Calculated properties

Compound; Symmetry; System; experiment; Method; Remark; Result
Ta2MoTcNi2B4(013) slab; Pmm2, no. 25; no spin; -; DFT (r2SCAN); -; surface energy 3.41 J/m2
NaLiSn2Br3Cl3; R3; -; -; r2SCAN+rVV10; -; "hydrostatic piezoelectric coefficient 57.9 pC/N; least principal strain coefficient in a field along the polar axis 16.4 pC/N; largest coupling of a shear thickness vibration 30.6 %"
La3AuIn2Se8; I-42d, no. 122; -; -; hybrid DFT (HSE06); -; computed least direct gap 2.46 eV
CdZnSi2As4; I-4, no. 82; -; -; r2SCANh; -; volume 22.6 Å³/atom
L10 MnIr; P4/mmm, no. 123; -; -; DFT (r2SCAN); -; "density 15.13 g/cm³; energy above competing phases -132 meV/atom; cohesive energy 5.63 eV/atom; states at Fermi level 0.47 per eV per atom"
SiSF8(10-10) slab; R3, no. 146; -; -; r2SCAN+rVV10; -; surface energy 0.14 J/m2
Th2Hf2P2O5; I4/mmm, no. 139; -; -; DFT (r2SCAN); -; "density 8.24 g/cm³; energy above competing phases 109 meV/atom; cohesive energy 7.24 eV/atom"
KAuS; Cmcm, no. 63; -; -; DFT (r2SCAN); -; formation energy -0.88 eV/atom
Cu2SiSe3; Cc; -; -; r2SCANh; -; volume 20.7 Å³/atom
ordered ZnSe0.5S0.5; P-4m2, no. 115; temperature: 300, mass of: Se, mass: 32.1; -; Boltzmann equation in the hybrid HSE06, with Se's mass set to 32.1; -; "mean lattice thermal conductivity at 300 K by the Boltzmann equation in HSE06, with one element's mass changed 27.35 W/(m K); lattice thermal conductivity in its best direction at 300 K by the Boltzmann equation in HSE06, with one element's mass changed 27.44 W/(m K); lattice thermal conductivity in its worst direction at 300 K by the Boltzmann equation in HSE06, with one element's mass changed 27.16 W/(m K); ratio of the best direction's lattice thermal conductivity to the worst's at 300 K by the Boltzmann equation in HSE06, with one element's mass changed 1.01; mean lattice thermal conductivity with one isotope of each element at 300 K by the Boltzmann equation in HSE06, with one element's mass changed 29.85 W/(m K); mean width of the phonons, as a share of their frequency, at 300 K by the Boltzmann equation in HSE06, with one element's mass changed 1.97 %"
Ba3Pb3TiNb4O18; R3m; -; -; r2SCAN with the gap of HSE06, with independent particles; -; highest principal refractive index at 450 nm 2.51
AlBO3 (aluminum orthoborate); C2/c, no. 15; -; AlBO3 (R-3c): volume = 7.91 Å³/atom (diffraction); DFT (r2SCAN); -; volume 8.0 Å³/atom
Mn2TiO6; Cm; -; -; r2SCAN+U; -; density 4.59 g/cm³
Tl2SnTe3; Immm, no. 71; -; -; r2SCAN+rVV10; -; formation energy -0.26 eV/atom
PdO2 (palladium dioxide); Fd-3m, no. 227; -; -; DFT (r2SCAN); -; volume 13.1 Å³/atom
Pr4W8Si8C3; P4/mmm; -; -; Meep, on r2SCAN; -; "wire grid's extinction ratio at 365 nm 37.8 dB; wire grid's transmittance at 365 nm 63 %"
Sc3S4; C2/m, no. 12; -; -; DFT (r2SCAN); -; "width of the hyperbolic range of photon energy 0.18 eV; chroma C* 12; lightness L* 48; redness a* -1; yellowness b* -12; least plasma energy over polarisations 0.94 eV"
TaRu3C(100) slab; Pm-3m, no. 221; -; -; DFT (r2SCAN); -; surface energy 1.83 J/m2
SrLaFe9Pt3InSb36; P3, no. 143; -; -; DFT (r2SCAN); -; volume 23.0 Å³/atom
NaGdTaNbO7; Imma; (011) surface; -; DFT (r2SCAN); may be polar; surface energy 1.55 J/m2
BaNiO3 (barium nickelate); P63cm, no. 185; -; -; DFT (LDA); -; "shear modulus 39 GPa; Young's modulus 102 GPa"
PtSnS4; P2/m, no. 10; -; -; HSE06+D3; -; computed band gap 1.51 eV
LiScRhSb; F-43m, no. 216; gap: HSE06, wavelength: 365, period: 100, width: 30, height: 150; -; PBEsol with the gap of HSE06, with independent particles; -; "film's refractive index n at 365 nm 3.63; film's extinction coefficient k at 365 nm 2.25"
Li2Ga2Nb2O9; P-3c1; -; -; r2SCAN with the gap of HSE06, with independent particles; -; "film's extinction coefficient k at 365 nm 0.00; film's refractive index n at 365 nm 2.29"
ScWOF5; I4/m; -; -; r2SCAN+U; -; "largest atomic moment 1.42 μB; magnetisation 0.00 T; lead of parallel spins over the best other order -1 meV per magnetic atom"
ordered CdSb0.5As0.5; Pca21, no. 29; -; -; phonons at Γ and the response to a field (r2SCAN+rVV10); -; "static permittivity, as AMSET was given it 29.4; polar phonon's effective energy 11 meV"
NbC; P63/mmc; -; -; DFT (r2SCAN); -; "logarithmic mean energy of the phonons that couple in r2SCAN 30.4 meV; London penetration depth without defects in r2SCAN 56 nm; coherence length without defects in r2SCAN 34 nm; spread of the superconducting gap over the Fermi surface in r2SCAN 34 %; product of λ and the phonons' mean square energy in r2SCAN 1329 meV²"
FeCoNi2; I4/mmm, no. 139; -; -; DFT (r2SCAN); -; volume 10.8 Å³/atom
Y4Pt4O13; Imm2, no. 44; -; -; DFT (r2SCAN); -; bulk modulus 194 GPa
LiMg2AlS4; I-4, no. 82; temperature: 300; -; hybrid DFT (HSE06); -; lattice thermal conductivity along c at 300 K by the Boltzmann equation in HSE06 15.71 W/(m K)
PbInSeI; R3m; temperature: 300; -; r2SCAN+rVV10; -; lattice thermal conductivity along c at 300 K by the Boltzmann equation in r2SCAN 0.57 W/(m K)
LaIr2Au3; P6/mmm, no. 191; -; -; DFT (r2SCAN); -; net magnetic moment 0.00 μB/atom